Q: What does HSE06 give for Mn2FeCoC4 [I-4] (-3.6% uniaxial strain along [001], other dimensions held)?
A: The calculated bandgap energy is 0.0 eV.

Task: estimate the r2SCAN result for Fe3Ir2Ni5 [P3m1] (on the lattice of Fe3Co2Ni5).
Answer: calculated bandgap energy 0.0 eV

Q: What does r2SCAN give for Sr4Te3 [R-3m] (-1.6% uniaxial strain along [1-100])?
A: The volume is 41 Å³ per atom.

Task: estimate the GFN1-xTB (tight binding) result for rhombohedral GeSi6C3 [No. 160] (at 3 GPa) (remark: doubtful: the cell's symmetry or starting geometry may have kept it from a lower structure).
Answer: DOS within ~0.2 eV of EF 0.347 states/eV per atom

Q: What does PBEsol give for monoclinic Si2GeC3 [No. 8] (-0.8% biaxial strain in the (100) plane) (remark: doubtful)?
A: The electron band mass is 0.40 m0.

Q: What does PET-MAD-S 1.6 (machine-learned potential) give for rhombohedral Ga4AlNAs4 [No. 160]?
A: The Voigt–Reuss–Hill shear modulus is 23.74 GPa, the VRH Young's modulus is 64.63 GPa, the elastic modulus C11 is 102.5 GPa, the elastic modulus C12 is 86.24 GPa, the elastic modulus C13 is 36.85 GPa and the elastic modulus C33 is 175.9 GPa.

Task: estimate the MACE-MPA-0 (machine-learned potential) result for tetragonal Pd2Pt3Rh [No. 123].
Answer: ΔHf 0.0 eV atom⁻¹

Task: estimate the PBEsol result for GaAlAsSb [P3m1] (on the lattice of GaAlPSb).
Answer: B0 74 GPa

Task: estimate the MS2 result for tetragonal Al5Ru [No. 123] (remark: doubtful).
Answer: DOS within ~0.2 eV of EF 0.299 states/eV per atom

Task: estimate the LDA result for In4SnC2Te [P-6m2].
Answer: DOS within ~0.2 eV of EF 0.355 states/eV per atom

Q: What does HSE06+D3 give for rhombohedral GaInS3 [No. 160]?
A: The calculated Eg^dir is 1.628 eV.
Experiment gives GaInS3 (P61) a band gap of 2.73 eV (imaging spectroscopic ellipsometry).

Q: What does r2SCAN give for Al2NbVO8 [Pmma] (+2.4% biaxial strain in the (001) plane, other dimensions held)?
A: The orientationally averaged effective hole mass (harmonic average) is 1.603 m0.

Task: estimate the r2SCAN result for orthorhombic ReVW2S8 [No. 44].
Answer: orientationally averaged effective hole mass (harmonic average) 0.794 m0

Q: What does HSE06+D3(BJ) give for monoclinic C6H4S4 [No. 14] (at 4.5 GPa)?
A: The calculated bandgap energy is 1.7 eV.

Task: estimate the HISS result for tetragonal yttrium oxytelluride (Y2O2Te) [No. 139] (on the lattice of U2O2Te).
Answer: calculated bandgap energy 1.9 eV

Q: What does PBEsol give for orthorhombic Cu3PtNi [No. 44]?
A: The DOS within ~0.2 eV of EF is 0.827 states/eV per atom.

Q: What does SCAN give for tetragonal RhRuHf4 [No. 123] (remark: doubtful: it includes the strain energy of another functional's geometry)?
A: The ΔHf is -0.6 eV atom⁻¹.

Task: estimate the HSEsol result for Sr2In6Si [P-3m1].
Answer: DOS within ~0.2 eV of EF 0.394 states/eV per atom

Q: What does LDA give for hexagonal GaZnTi [No. 194]?
A: The DOS within ~0.2 eV of EF is 0.461 states/eV per atom.

Q: What does PBEsol+SOC give for C15 Al2Sc?
A: The DOS within ~0.2 eV of EF is 0.632 states/eV per atom.

Task: estimate the rev-vdW-DF2 result for Ni3Se4 [R-3m].
Answer: ΔHf -0.3 eV atom⁻¹

Task: estimate the r2SCAN result for tetragonal La2YbO4I [No. 123] (+2% biaxial strain in the (001) plane).
Answer: volume 20 Å³ per atom

Task: estimate the PBEsol result for chalcopyrite zinc silicon arsenide (+1.2% uniaxial strain along [001]).
Answer: electron band mass 0.07 m0

Task: estimate the LDA result for orthorhombic Tl3KI4 [No. 65].
Answer: lowest zone-centre optic mode frequency (negative when imaginary) 15.34 cm-1